{"compound": "sulvanite-type TaCu₃S₄", "observed": "optical gap 2.7 eV (at an unstated temperature, by optical absorption)", "method": "DFT-PBEsol", "calculated largest spacing between adjacent energy levels near the Fermi level [eV]": 1.884, "calculated occupied-unoccupied gap [eV]": 1.884}
{"compound": "GaInSeTe", "space_group": "P3m1", "system": "nanosheet, number of layers: 3", "method": "PBE+D3(BJ)", "remark": "doubtful", "electron affinity χ [eV]": 4.74}
{"compound": "CuAl(110) surface", "space_group": "P4/mmm", "system": "11.8 Å thick film", "method": "DFT-r2SCAN", "remark": "doubtful: it includes the strain energy of another functional's geometry", "surface energy γ [J m-2]": 1.21}
{"compound": "Ga₂SeS", "space_group": "C2/m", "method": "r²SCAN+D3(BJ)", "mean atomic volume [Å³/atom]": 23.1}